Calculated properties

1. Cd2BeS2Se in Imm2: PET-OMAD-S (machine-learned potential) atomic volume 22 Å³/atom
2. Li3Bi in P63/mmc, +1.6% uniaxial strain along [11-20]: DFT-LDA atomic volume 20 Å³/atom
3. HgZn<sub>5</sub>S<sub>6</sub> in P3m1, no. 156: GGA-PBEsol atomic volume 20 Å³/atom
4. ordered Zn<sub>0.5</sub>Hg<sub>0.5</sub>Te in P-4m2, no. 115, +0.5% biaxial strain parallel to (001): Stillinger-Weber (force field) atomic volume 31 Å³/atom
5. ordered Sn<sub>0.125</sub>Si<sub>0.875</sub> in P-43m, no. 215: DFT-LDA atomic volume 21 Å³/atom
6. Nb<sub>2</sub>HfZr<sub>2</sub>N<sub>5</sub> in R3m, no. 160: GGA-PBEsol atomic volume 11 Å³/atom
7. ordered BaZr<sub>0.5</sub>Ti<sub>0.5</sub>O<sub>3</sub> in Pmm2, no. 25, +1% biaxial strain parallel to (001): DFT-LDA atomic volume 14 Å³/atom
8. zinc-blende InSb in F-43m, +1% biaxial strain in the (111) plane: GGA-PBE atomic volume 37 Å³/atom [measured: unstrained InSb (F-43m): volume 33.98 Å³/atom (diffraction)]
9. Al<sub>2</sub>Cs<sub>2</sub>SO<sub>3</sub> in R-3m, no. 166: DFT-LDA atomic volume 20 Å³/atom
10. NaLiO in F-43m: GGA-PBE atomic volume 12 Å³/atom
11. In<sub>2</sub>Ag in R3m, no. 160, P = 2 GPa: DFT-LDA atomic volume 21 Å³/atom [measured: In2Ag (I4/mcm) at ambient pressure: volume 22.17 Å³/atom (diffraction)]
12. ditantalum pentoxide in Cmmm, no. 65: DFT-LDA atomic volume 14 Å³/atom [measured: Ta2O5 (Pmmm): volume 12.73 Å³/atom (diffraction)]
13. Hf7V in P-6m2: GGA-PBEsol (remark: doubtful) atomic volume 21 Å³/atom
14. RePb<sub>2</sub>InO<sub>6</sub> in Fm-3m, no. 225: GGA-PBEsol atomic volume 13 Å³/atom
15. Ni4GeSi3 in Pm: GGA-PBE atomic volume 13 Å³/atom
16. wurtzite GaN in P63mc: GGA-PBE atomic volume 12 Å³/atom [measured: volume 11.52 Å³/atom (diffraction)]